LDA gives the (11-20) NbVC surface (space group No. 156) (6.0 Å film) a DOS within ~0.2 eV of EF of 1.002 states/eV per atom.

r²SCAN predicts that the (11-20) HfNbCN surface (space group No. 160) (4.8 Å film) has a DOS within ~0.2 eV of EF of 0.430 states/eV per atom.

r²SCAN+rVV10 gives the (001) surface of CrTe (space group Fm-3m) (14.3 Å film) a DOS within ~0.2 eV of EF of 0.458 states/eV per atom, a spin polarisation near the Fermi level of 100 % and a maximum atom-resolved spin moment of 4.014 μB.

GGA-PBEsol gives the (111) L12 PtFe3 surface (space group No. 221) (4.3 Å film) a DOS within ~0.2 eV of EF of 1.185 states/eV per atom, a spin polarisation near the Fermi level of -64.10 % and a maximum atom-resolved spin moment of 2.988 μB.

GGA-PBEsol gives the (11-20) surface of PtAuSn2 (space group P-3m1) (8.6 Å film) a DOS within ~0.2 eV of EF of 0.621 states/eV per atom.

r²SCAN predicts that the (11-20) LiOsO3 surface (space group No. 167) (7.6 Å film) has a DOS within ~0.2 eV of EF of 0.367 states/eV per atom.

GGA-PBE predicts that the (100) FeB-type TiSi surface (6.5 Å film) (remark: doubtful) has a DOS within ~0.2 eV of EF of 0.582 states/eV per atom.

GGA-PBE predicts that rock-salt InN (remark: doubtful) has a DOS within ~0.2 eV of EF of 0.017 states/eV per atom.

PBE+D3(BJ) gives a sheet of CuAlAsI (space group R3m) (4 layers) a DOS within ~0.2 eV of EF of 0.369 states/eV per atom.

r²SCAN gives VSe2 (space group No. 164) (remark: not the ground state) a DOS within ~0.2 eV of EF of 0.423 states/eV per atom, an average Fermi velocity of 2.596 10⁵ m/s, a spin polarisation near the Fermi level of 49.58 % and a maximum atom-resolved spin moment of 1.157 μB.

GGA-PBE predicts that the (11-20) NbVN2 surface (space group No. 156) (9.3 Å film) has a DOS within ~0.2 eV of EF of 0.758 states/eV per atom.

revPBE gives a thin film exposing the (001) face of CoFe (about 8 Å thick ({110} on the underlying cubic axes), with Mn for the outermost Fe) a DOS within ~0.2 eV of EF of 1.534 states/eV per atom, a spin polarisation near the Fermi level of -17.10 % and a maximum atom-resolved spin moment of 2.556 μB.

GGA-PBE gives a thin film exposing the (001) face of MnSe2 (about 9 Å thick, with Te for the outermost Se) a DOS within ~0.2 eV of EF of 0.575 states/eV per atom, a spin polarisation near the Fermi level of -29.38 % and a maximum atom-resolved spin moment of 3.502 μB.

WC predicts that the (110) surface of InBi (space group F-43m) (7.3 Å film) has a DOS within ~0.2 eV of EF of 0.121 states/eV per atom.

rVV10 gives the (100) WMo surface (space group No. 65) (7.9 Å film) a DOS within ~0.2 eV of EF of 1.318 states/eV per atom.

PBE+D3 predicts that a sheet of AgSiF6 (space group P-1) (2 layers) has a DOS within ~0.2 eV of EF of 0.660 states/eV per atom.

LDA gives the (11-20) surface of WC-type MoN (space group P-6m2) (4.3 Å film) a DOS within ~0.2 eV of EF of 0.752 states/eV per atom.

r²SCAN predicts that the (10-10) Ta5NbN6 surface (space group No. 189) (9.0 Å film) has a DOS within ~0.2 eV of EF of 0.255 states/eV per atom.

r²SCAN predicts that the (010) surface of Hf2V2CN3 (space group C2/m) (6.1 Å film) has a DOS within ~0.2 eV of EF of 0.555 states/eV per atom.

r²SCAN gives the (100) surface of Ta3B2 (space group P4/mbm) (6.2 Å film) a DOS within ~0.2 eV of EF of 0.717 states/eV per atom.

LDA gives the (010) C2GeSi5 surface (space group No. 8) (14.2 Å film) a DOS within ~0.2 eV of EF of 0.208 states/eV per atom.

GGA-PBE gives the (001) ZrGe surface (space group No. 62) (10.8 Å film) a DOS within ~0.2 eV of EF of 0.526 states/eV per atom.

When NiFe (alloy, Fm-3m) is measured, the ordered moment is 2.6 μB (for Fe, neutron diffuse scattering). WC gives L10 NiFe (space group No. 123) a DOS within ~0.2 eV of EF of 0.626 states/eV per atom, an average Fermi velocity of 4.483 10⁵ m/s, a spin polarisation near the Fermi level of -27.59 % and a maximum atom-resolved spin moment of 2.544 μB.

r²SCAN+SOC gives the (110) surface of CuSn4 (space group Ccce) (8.3 Å film) (remark: doubtful) a DOS within ~0.2 eV of EF of 0.368 states/eV per atom.

GGA-PBE gives the (11-20) AlB2-type VB2 surface (7.5 Å film) a DOS within ~0.2 eV of EF of 0.355 states/eV per atom.

GGA-PBEsol predicts that the (110) surface of Ti3Sn2Sb2 (space group C2/m) (8.0 Å film) has a DOS within ~0.2 eV of EF of 0.944 states/eV per atom.

PBE+SOC predicts that the (001) face-centered cubic Pd surface (5.8 Å film) has a DOS within ~0.2 eV of EF of 2.122 states/eV per atom.

LDA predicts that a thin film exposing the (0001) face of TaGe2 (about 9 Å thick, with Si for the outermost Ge) has a DOS within ~0.2 eV of EF of 0.559 states/eV per atom.

GGA-PBE gives the (001) W2GeSi3 surface (space group No. 74) (8.0 Å film) a DOS within ~0.2 eV of EF of 0.467 states/eV per atom.

MS2 gives the (10-10) surface of TaV2Nb3N6 (space group P-62m) (4.3 Å film) a DOS within ~0.2 eV of EF of 0.789 states/eV per atom.

GGA-PBEsol gives the (100) Fe4Ni surface (space group No. 12) (17.2 Å film) a DOS within ~0.2 eV of EF of 1.129 states/eV per atom, a spin polarisation near the Fermi level of -32.28 % and a maximum atom-resolved spin moment of 2.740 μB.

WC predicts that TiTa2Si6 (space group No. 21) has a DOS within ~0.2 eV of EF of 0.242 states/eV per atom.